Ti2CN (R-3m), (11-20) surface, 9.0 Å film
functional: WC
electronic DOS in a window of about ±0.2 eV centered on the Fermi energy: 0.435 states/eV per atom

monoclinic TiSiN2O (P21)
functional: DFT-LDA
G_H: 45.70 GPa
E_Hill: 119.5 GPa
ν (Hill average): 0.308

orthorhombic MoW2NbSi8 (Cmmm), Ga at the Si position (Ga_Si) (next to 3 Nb, 5 Si and 2 W), 3.12% Ga-doped
functional: DFT (PBEsol)
remark: doubtful: the average over energy may be far from the value at the Fermi level itself, and can even change the other way
electronic DOS in a window of about ±0.4 eV centered on the Fermi energy: 0.249 states/eV per atom

InGaAlP3 (P3m1), (11-20) surface, 7.9 Å film
functional: HSE06@PBE
calculated direct band gap: 2.295 eV

Bi4Se3S3 (P2/m)
functional: PBE+D3(BJ)
m_e*: 0.15 m0

trigonal MoWN2 (P-3m1), Nb at the W position (Nb_W), on 1 of 9 sublattice sites
functional: DFT (r2SCAN)
ΔE_sub: -1.8 eV

hexagonal Li2NaSb (P63mc)
functional: DFT-LDA
cell volume per atom: 22 Å³/atom

KI, (001) slab, roughly 10 Å in thickness, outermost K sites occupied by Na
functional: PBE+D3(BJ)
E_vac − E_CBM: 2.7 eV

monoclinic Ga5InP6 (Cm), neutral In antisite on the P site (In_P) (site 1 of 4), 36 atoms per supercell
functional: DFT (r2SCAN)
remark: doubtful
net magnetic moment of the simulation cell (spin only): 0.299 μ_B
maximum local spin moment: 0.020 μ_B

trigonal MoWSe3Te (P3m1), As at the Te position (As_Te) (next to 3 Mo), on 1 of 6 sublattice sites
functional: PBE+D3(BJ)
calculated widest DOS gap near the Fermi level E_F: 0.541 eV
calculated highest occupied to lowest unoccupied eigenvalue gap: 0.000 eV

tetragonal Sc2YN3 (I4/mmm)
functional: DFT (PBE)
remark: doubtful: it includes the strain energy of another functional's geometry
heat of formation: -1.8 eV atom⁻¹

Hf3Nb5C8 (Amm2)
functional: PET-MAD-S 1.6 (machine-learned potential)
cell volume per atom: 12 Å³/atom

AgMg3, (0001) film, about 12 Å thick, with Cd for the outermost Ag
functional: DFT (PBEsol)
work function Φ: 4.0 eV

(11-20) rhombohedral AlInPSb surface (R3m), 4.3 Å thick film
functional: DFT (PBE)
E_vac − E_CBM: 3.6 eV

W2SSe3 (P3m1), Cl substituting for S, 1 in 4
functional: DFT-LDA
calculated widest DOS gap near the Fermi level E_F: 0.593 eV
calculated highest occupied to lowest unoccupied eigenvalue gap: 0.000 eV

(001) rock-salt NaBr surface (Fm-3m), 11.9 Å thick film
functional: HSE06@PBE
E_vac − E_CBM: 1.8 eV
experiment: NaBr (Fm-3m): electron affinity 0.4 eV (experimental parameter quoted from the review by Poole et al.)

(100) tetragonal HfO2 surface, 9.0 Å thick film
functional: DFT (PBE)
surface energy: 1.4 J/m2

monoclinic PtSnS2Se2 (C2/m), 2D form, thickness of 2 layers
functional: PBE+D3(BJ)
IP: 5.3 eV

(10-10) rhombohedral AlInS3 surface (R-3), 7.3 Å thick film
functional: DFT (PBE)
IP: 6.4 eV

M'-type TaYO4
functional: DFT-LDA
remark: doubtful: it includes the strain energy of another functional's geometry
heat of formation: -3.8 eV atom⁻¹
experiment: formation enthalpy -2067 kJ/mol, or -3.571 eV/atom (M' monoclinic, powder, 298 K, oxide melt solution calorimetry with literature oxide enthalpies)

orthorhombic SnGeSe2 (Pmc21), 2D form, thickness of 3 layers
functional: HSEsol
remark: doubtful
E_vac − E_CBM: 4.3 eV

cubic Os3BeMn4Ti8 (Pm-3m)
functional: PET-OMat-S (machine-learned potential)
G_H: 75.51 GPa
E_Hill: 198.8 GPa
highest Gamma-point phonon wavenumber of the calculated cell: 432.2 cm⁻¹
ΔE_mix vs. Fm-3m Ti2MnOs and Fm-3m Ti2MnBe: 10.26 meV/atom
ν (Hill average): 0.316
speed of sound (longitudinal, polycrystalline): 5.641 km s⁻¹

(010) orthorhombic Al4GaSb5 surface (Imm2), 10.9 Å thick film
functional: PBE0@PBE
E_vac − E_CBM: 3.6 eV

ZrSe (P63/mmc), Pb substituting for Zr, 1 in 18
functional: DFT (r2SCAN)
electronic DOS in a window of about ±0.4 eV centered on the Fermi energy: 0.442 states/eV per atom